DFT results

delta-HAlO2 [Pmn2_1, #31], +1.5% biaxial strain in the (001) plane / PBEsol / lattice parameter a: 2.879 Å / unit-cell edge length b: 4.246 Å / lattice constant c: 4.670 Å / mass per unit volume: 3.490 g cm⁻³ / average distance from each atom to its closest neighbor: 1.363 Å / min. Al–1NN distance: 1.879 Å; vs expt.: HAlO2 (Pmn21): a = 2.83 Å (single crystal, 295 K, single-crystal X-ray diffraction, on the paper's own axes); unstrained HAlO2 (δ, Pmn21): density = 3.533 g/cm³
L12 ScAl3 [Pm-3m, #221] / PBEsol / lattice parameter a: 4.068 Å / mass per unit volume: 3.105 g cm⁻³ / average distance from each atom to its closest neighbor: 2.877 Å / average distance between Sc and its 12 nearest neighbours: 2.877 Å; vs expt.: a = 4.106 Å (L12), density = 3.032 g/cm³ (X-ray density)
rhombohedral LaAlO3, at 4 GPa / PBEsol / lattice parameter a: 5.324 Å / lattice constant c: 12.98 Å / mass per unit volume: 6.689 g cm⁻³ / average distance from each atom to its closest neighbor: 2.007 Å / min. Al–1NN distance: 1.888 Å / largest Al–ligand distance in the first coordination shell: 1.888 Å; vs expt.: LaAlO3 (perovskite, R-3c) at ambient pressure: density = 6.532 g/cm³ (from unit-cell volume); LaAlO3 (pseudocubic perovskite, R-3c) at ambient pressure: a = 3.792 Å (single crystal, pseudocubic cell)
orthorhombic FeS2 / PBEsol / lattice parameter a: 4.370 Å / unit-cell edge length b: 5.338 Å / lattice constant c: 3.347 Å / mass per unit volume: 5.103 g cm⁻³ / average distance from each atom to its closest neighbor: 2.195 Å / min. Fe–1NN distance: 2.195 Å; vs expt.: a = 4.445, b = 5.425, c = 3.386 Å (diffraction, on the paper's own axes), density = 4.89 g/cm³ (marcasite, from specific gravity)
rock-salt NbC, +0.8% biaxial strain in the (111) plane / PBEsol / lattice parameter a: 4.465 Å / mass per unit volume: 7.830 g cm⁻³ / average distance from each atom to its closest neighbor: 2.232 Å / min. Nb–1NN distance: 2.232 Å / largest Nb–ligand distance in the first coordination shell: 2.232 Å / lattice strain perpendicular to the (111) planes: -0.587 %; vs expt.: unstrained NbC (Fm-3m): density = 7.7 g/cm³; unstrained NbC (face-centred cubic, Fm-3m): a = 4.469 Å
GaBPSb [P3m1, #156] / PBEsol / lattice parameter a: 3.737 Å / lattice constant c: 6.262 Å / mass per unit volume: 5.115 g cm⁻³ / average distance from each atom to its closest neighbor: 2.146 Å / min. B–1NN distance: 1.981 Å / largest B–ligand distance in the first coordination shell: 1.981 Å
KLaS2 [R-3m, #166], at 4.5 GPa / PBEsol / lattice parameter a: 4.145 Å / lattice constant c: 20.73 Å / mass per unit volume: 3.909 g cm⁻³ / average distance from each atom to its closest neighbor: 2.894 Å / min. K–1NN distance: 3.084 Å / largest K–ligand distance in the first coordination shell: 3.084 Å; vs expt.: KLaS2 (R-3m) at ambient pressure: a = 4.265 Å (X-ray diffraction)
AlBNP [P3m1, #156], +2.4% biaxial strain in the (0001) plane / PBEsol / lattice parameter a: 3.231 Å / lattice constant c: 5.266 Å / mass per unit volume: 2.888 g cm⁻³ / average distance from each atom to its closest neighbor: 1.784 Å / min. B–1NN distance: 1.595 Å / largest B–ligand distance in the first coordination shell: 1.595 Å
GeSiC2 [R3m, #160], +2.4% biaxial strain in the (0001) plane / PBEsol / lattice parameter a: 3.224 Å / lattice constant c: 16.09 Å / mass per unit volume: 4.292 g cm⁻³ / average distance from each atom to its closest neighbor: 1.785 Å / min. Ge–1NN distance: 2.001 Å / largest Ge–ligand distance in the first coordination shell: 2.001 Å
zinc-blende ZnS, +1.5% uniaxial strain along [111] / PBEsol / lattice parameter a: 5.368 Å / mass per unit volume: 4.184 g cm⁻³ / average distance from each atom to its closest neighbor: 2.322 Å / min. Zn–1NN distance: 2.322 Å / largest Zn–ligand distance in the first coordination shell: 2.332 Å; vs expt.: unstrained ZnS (F-43m): a = 5.41 Å (quoted from Landolt-Börnstein); unstrained ZnS (cubic, F-43m): density = 4.088 g/cm³ (single crystal, 298 K)
WMo2Ru [Fm-3m, #225] / PBEsol / lattice parameter a: 6.222 Å / mass per unit volume: 13.15 g cm⁻³ / average distance from each atom to its closest neighbor: 2.694 Å
hexagonal InGaO3 / PBEsol / lattice parameter a: 3.329 Å / lattice constant c: 12.06 Å / mass per unit volume: 6.672 g cm⁻³ / average distance from each atom to its closest neighbor: 1.992 Å / min. O–1NN distance: 1.922 Å / largest O–ligand distance in the first coordination shell: 2.192 Å; vs expt.: a = 3.31, c = 12.039 Å (database record of J. Inorg. Nucl. Chem. 30)